Simulation summary

## MoO2(OH)2·H2O (Pc, #7)
r²SCAN+rVV10 results
in-plane conduction-band effective mass: 0.93 m_e
electron effective mass m_n* (density of states): 3.8 m_e
conduction band effective density of states N_c at 300 K: 1.9e+20 cm^-3
energy offset of the second conduction band from the first: 0.68 eV
effective mass of holes: 4.9 m_e
hole mass m_h along the layers: 3.7 m_e

## Cs2Na2CeS4 (C2/m)
r²SCAN+rVV10 results
Cs 5p orbital occupancy per atom: 6.0
Cs 5p-band center vs. VBM (occupied states): -7.81 eV
Ce 5d orbital occupancy per atom: 2.1
Ce 4f orbital occupancy per atom: 1.0
Ce 4f-band center vs. VBM (occupied states): -0.55 eV
S 3p orbital occupancy per atom: 5.0

## Sn2In9Ba3 (Immm, #71)
DFT (r2SCAN) results
electric field gradient (EFG) V_zz at tin nuclei: -12.8 ×10²¹ V/m²
EFG asymmetry (Sn): 0.32

## BiRb2Cs4Sb (P-6m2, #187)
r²SCAN+rVV10 shifted to the HSE06 gap results
calculated blueshift of the absorption onset from the bandgap: 0.36 eV
E_onset (direct absorption, α = 10/μm): 1.57 eV
direct optical absorption coefficient α at λ = 589 nm: 29 per μm
theoretical maximum power conversion efficiency of a 0.5 μm thick solar cell from direct absorption: 11.6 %

## niobium(IV) oxide (I41/a, #88)
DFT (r2SCAN) results
calculated band-gap energy: 0.51 eV
measured: NbO2 (distorted rutile, body-centred tetragonal, I41/a): band gap = 0.85 eV (film, optical absorption)

## In2Rh3Mg (P-3m1, #164)
DFT (r2SCAN) results
Rh-4d N(E_F) per eV per Rh atom: 0.36
In-5s N(E_F) per eV per In atom: 0.017
In-5p N(E_F) per eV per In atom: 0.10

## C24H18N6 (P-1, #2)
r²SCAN+rVV10 shifted to the HSE06 gap results
principal refractive index at 589 nm (16° from a): 0.95
index of refraction at 589 nm for light polarized 36° from the c-axis: 2.05
n (λ = 589 nm, E at 38° to b): 4.17

## In3CoTi4 (P4/mmm, #123)
DFT (r2SCAN) results
Ti 3d orbital occupancy per atom: 2.9
centroid of the occupied Ti 3d PDOS (E_F = 0): -1.47 eV
Co 3d orbital occupancy per atom: 7.7
centroid of the occupied Co 3d PDOS (E_F = 0): -2.64 eV
In 5s orbital occupancy per atom: 1.1
centroid of the occupied In 5s PDOS (E_F = 0): -6.31 eV